Computed values

When KGaSnSe4 (γ, cubic, Pa-3) is measured, the band gap is 2.1 eV. Calculations on KGaSnSe4 in I222 with DFT-LDA yield a theoretical smallest direct gap of 1.41 eV.
With r²SCAN+U, we obtain for CrF2 in P21/c a theoretical smallest direct gap of 2.02 eV.
With an optimally tuned hybrid with spin-orbit coupling, we obtain for β-germanium(IV) sulfide in P2<sub>1</sub>/c (lattice parameters and atomic positions from r2SCAN+rVV10) a theoretical smallest direct gap of 4.27 eV.
Experimentally, Zn3As2 (I41/acd) has a band gap of 1.0 eV. With HSE06 hybrid DFT, we obtain for Zn3As2 in P42/nmc (on the r2SCAN structure) a theoretical smallest direct gap of 0.62 eV.
With r²SCAN+rVV10, we obtain for Mg3(BO3)2 in Pnnm a theoretical smallest direct gap of 6.52 eV.
In experiments on Sb2S3 (Pnma), the smallest direct gap is 1.72 eV (single crystal, optical absorption). With HSE06 with spin-orbit coupling, we obtain for stibnite antimony sulfide in Pnma (lattice parameters and atomic positions from r2SCAN+rVV10) a theoretical smallest direct gap of 1.85 eV.
With r²SCANh, we obtain for vaesite (nickel disulfide) a theoretical smallest direct gap of 2.15 eV.
Calculations on cobalt phosphorus trisulfide in C2/m with PBE0 yield a theoretical smallest direct gap of 3.66 eV.
Calculations on Bi<sub>2</sub>SrO<sub>6</sub> in P-31m with HSE06+D3 yield a theoretical smallest direct gap of 3.15 eV.
With r²SCAN0, we obtain for tetragonal CsO2 in I4/mmm a theoretical smallest direct gap of 3.68 eV.
Calculations on ScSI in Pmmn with PBE0 yield a theoretical smallest direct gap of 3.60 eV.
As measured, BaO (Fm-3m) has a smallest direct gap of 3.98 eV (NaCl type, single crystal, 2 K, direct gap at X point). Calculations on rock-salt barium monoxide in Fm-3m (at the r2SCAN geometry) with evGW0 yield a theoretical smallest direct gap of 4.06 eV.
Calculations on Cs2In2(Te4O10)(TeO3)2 in P-1 with HSE06 hybrid DFT yield a theoretical smallest direct gap of 4.50 eV.
With SCAN, we obtain for scheelite strontium tungstate in I4<sub>1</sub>/a a theoretical smallest direct gap of 4.96 eV.
With B3LYP, we obtain for Ho<sub>2</sub>Ba<sub>3</sub>P<sub>4</sub>S<sub>16</sub> in Pbcn (at the r2SCAN geometry) (remark: 4f levels left out) a theoretical smallest direct gap of 3.82 eV.
Calculations on Sr-åkermanite (strontium magnesium disilicate) with vdW-DF-cx yield a theoretical smallest direct gap of 4.91 eV.
As measured, CsCl (Pm-3m) has a band gap of 8.4 eV (approximate, exciton absorption not clearly separated, optical absorption). Calculations on B2 cesium chloride with DFT (PBEsol) yield a theoretical smallest direct gap of 5.23 eV.
Calculations on monoclinic tungsten dioxide in P2<sub>1</sub>/c with r²SCAN+U yield a theoretical smallest direct gap of 1.04 eV.
Experiment gives KF (Fm-3m) an optical gap of 9.8 eV (lowest absorption peak). With HSE06 hybrid DFT, we obtain for potassium fluoride in Fm-3m a theoretical smallest direct gap of 8.09 eV.
Measurements on K4Nb6O17 (Pna21) find a band gap of 3.5 eV (layered). Calculations on K4Nb6O17 in Pna21 (on the r2SCAN structure) with HSE06 with spin-orbit coupling yield a theoretical smallest direct gap of 4.32 eV.
In experiments on Nb4Ba5O15 (P-3m1), the smallest direct gap is 3.9 eV (powder, diffuse reflectance). With B3LYP, we obtain for Nb<sub>4</sub>Ba<sub>5</sub>O<sub>15</sub> in P-3m1 a theoretical smallest direct gap of 4.52 eV.
Experiment gives SnO2 (P42/mnm) a band gap of 3.5 eV (rutile). Calculations on rutile stannic oxide in P4<sub>2</sub>/mnm (at the r2SCAN geometry) with LC-ωPBE yield a theoretical smallest direct gap of 8.45 eV.
With r²SCAN0, we obtain for iron trigallide in P4<sub>2</sub>/mnm a theoretical smallest direct gap of 2.37 eV.
As measured, MnI2 (P-3m1) has a band gap of 4.4 eV (film, 1 layer, scanning tunnelling microscopy and spectroscopy). With TASK, we obtain for CdI2-type manganese iodide (at the r2SCAN+U+rVV10 geometry) a theoretical smallest direct gap of 3.42 eV.